First-principles data

[PBEsol+DMFT] Mn2Co2PdPt5Ni6 (space group #42): maximum long-time d-shell magnetic moment in the paramagnetic phase = 3.890 μB, max. d-shell μ_inst = 4.007 μB
[hybrid DFT (HSE06)] LuAuSSe (space group #12): theoretical electronic band gap = 1.89 eV
[r2SCAN+SOC] CeAg3Sb2 (cerium silver antimonide) (space group #164): magnetic moment = 0.16 μB per atom
[DFT (r2SCAN)] V3WP4O20 (space group #3): largest local magnetic moment (spin contribution) = 0.540 μB
[DFT (r2SCAN)] Sc4AsTe4 (space group I4/m): atomic volume = 27.0 Å^3/atom
[rev-vdW-DF2] WTiMo2Te8 (space group Imm2), -2.4% uniaxial strain along [010]: density of states N(E) averaged over approximately EF ± 0.4 eV = 0.420 states/eV per atom, strain energy = 1.983 meV/atom, uniaxial stress (tension positive) = -1.150 GPa
[PBEsol+DMFT] La2NiAl4Ge2 (lanthanum nickel aluminum germanide) (space group #139), -1.2% isotropic strain within the (100) plane: maximum long-time d-shell magnetic moment in the paramagnetic phase = 0.012 μB, max. d-shell μ_inst = 0.964 μB, m*/m_band = 1.016
[PET-MAD-S 1.6+D3(BJ) (machine-learned potential)] Ba2Sr2Se3Te (space group I4/mmm), at 4 GPa: atomic volume = 32.2 Å^3/atom
[DFT (PBEsol)] Y2Ga2Se (yttrium gallium selenide) (space group #166): density of states N(E) averaged over approximately EF ± 0.2 eV = 0.243 states/eV per atom
[DFT (PBEsol)] Ta2VWN4 (tantalum vanadium tungsten nitride) (space group #156), -2.4% isotropic strain within the (0001) plane: atomic volume = 9.6 Å^3/atom
[DFT (PBEsol)] MgZrN2 (magnesium zirconium nitride) (space group #141): conduction-band effective mass = 0.24 m_e
[HSE06+D3] SnClF3 (space group Cmcm), at 4 GPa (remark: without LO-TO splitting): highest phonon wavenumber at q = 0 (without LO–TO splitting) = 692 1/cm
[DFT (PBEsol)] Ti2Al3Ir3 intermetallic (space group #166): atomic volume = 14.6 Å^3/atom
[r2SCAN+rVV10+SOC] Ca3HfRh8 intermetallic (space group #156): formation energy per atom = -0.46 eV per atom
[HISS] Nb4Cu3 intermetallic (space group #191) (remark: without LO-TO splitting): highest phonon wavenumber at q = 0 (without LO–TO splitting) = 283 1/cm
[hybrid DFT (HSE06)] trilithium tantalate (Li3TaO4) (space group #31): theoretical electronic band gap = 6.91 eV; vs lab value: Li3TaO4 (alloy, Fm-3m): band gap = 4.65 eV
[AM05] K2CuC2O6 (space group Fdd2): largest local magnetic moment (spin contribution) = 0.525 μB
[hybrid DFT (HSE06)] CoAg7 intermetallic (space group #225), lattice parameters set to CoPd7 values: magnetic moment = 0.25 μB per atom
[PET-OMat-S (machine-learned potential)] GdPdSn2 intermetallic (space group #129): atomic volume = 23.8 Å^3/atom
[DFT (PBEsol)] YNi4Ga2Al (space group R-3m): lowest zone-centre optic mode frequency (negative when imaginary) = 89.48 1/cm
[DFT (PBEsol)] CdGa2S2Se2 (space group #1): formation energy per atom = -0.65 eV per atom
[rev-vdW-DF2] SnGeS3 (space group #162): atomic volume = 23.0 Å^3/atom; vs lab value: SnGeS3 (P21/c): volume = 24.47 Å³/atom (diffraction)
[r2SCAN+rVV10] Ir2RhCu21 intermetallic (space group #10): theoretical electronic band gap = 0.00 eV
[hybrid DFT (HSE06)] HfTi3O8 (hafnium titanium oxide) (space group #89), lattice parameters set to HfZr3O8 values: theoretical lowest direct band-gap energy E_dir = 3.311 eV, median photon energy of the optical transitions = 7.408 eV